DFT results

With vdW-DF-C09, we obtain for CoAgSi2 [#31] (remark: doubtful: it relaxed to a cell whose proportions differ from the given one's by over 8%) a volume of 14.1 Å³ per atom. Calculations on CuFeSe2 [P-42m] (-3% biaxial strain in the (001) plane) with GGA-PBEsol yield a density of states within about 0.4 eV of the Fermi level of 0.408 states/eV per atom, a largest spin moment on one atom of 2.678 μB, an energy relative to the unstrained cell of 8.366 meV/atom and a mean in-plane stress, positive in tension of -2.332 GPa. Calculations on TaV3O8 [#65] with PET-OMat-S (machine-learned potential) yield a shear modulus (Hill average) of 102.1 GPa and a Young's modulus (Hill average) of 265.4 GPa. With MACE-MPA-0 (machine-learned potential), we obtain for BiIn2GaO6 [R3] a formation energy of -1.66 eV per atom. Calculations on MoReS4 [#187] (at 1.5 gigapascals) with PBE+D3(BJ) yield a change in volume of -2.504 %. With HSE, we obtain for AlTaO4 [#65] (at 3 gigapascals) a calculated smallest direct gap of 3.424 eV. Calculations on AlSc4N5 [R-3m] (+2% biaxial strain in the (0001) plane, other dimensions held) with r²SCAN yield an energy relative to the unstrained cell of 14.62 meV/atom and a mean in-plane stress, positive in tension of 10.44 GPa. With GGA-PBEsol, we obtain for wurtzite InAs [P63mc] a bulk modulus of 55 GPa. In the lab, InAs (F-43m) shows a bulk modulus of 58.4 GPa. Calculations on CSi7 [Pm] (-1.5% uniaxial strain along [100]) with r²SCAN yield a lattice constant a of 5.944 Å, a lattice constant b of 3.629 Å, a lattice constant c of 6.347 Å, a density of 2.530 g/cm³, a mean distance to the nearest neighbour of 2.127 Å and a shortest distance from C to its first shell of neighbours of 1.927 Å. With GGA-PBE, we obtain for a 2D slab of CoPS4 an ionization potential of 5.69 eV. Calculations on YCrO3 [#167] with r²SCAN yield a largest spin moment on one atom of 2.759 μB. In the lab, YCrO3 (Pnma) shows an ordered moment of 2.45 μB (for Cr, at 12 K, by neutron diffraction, on a powder). Calculations on Zn4InGaO7 [#194] (biaxially strained by +2.4% in the (0001) plane, cell otherwise fixed) with GGA-PBE yield an energy relative to the unstrained cell of 12.88 meV/atom and a mean in-plane stress, positive in tension of 6.857 GPa. With PW91, we obtain for W2N [#162] (remark: doubtful) a density of states within about 0.2 eV of the Fermi level of 0.520 states/eV per atom. With PET-OMat-S+D3(BJ) (machine-learned potential), we obtain for Li2TaNbO6 [R3] (+0.8% uniaxial strain along [0001]) an energy relative to the unstrained cell of 0.438 meV/atom and a uniaxial stress, positive in tension of 1.611 GPa. With PET-OMAD-S (machine-learned potential), we obtain for WSe3 [#14] a lowest optical phonon at the zone centre (negative if imaginary) of 30.18 cm⁻¹. With SevenNet-l3i5 (machine-learned potential), we obtain for Pb2ZrTiO6 [#25] (remark: without LO-TO splitting) a highest zone-center phonon frequency of 716 cm⁻¹.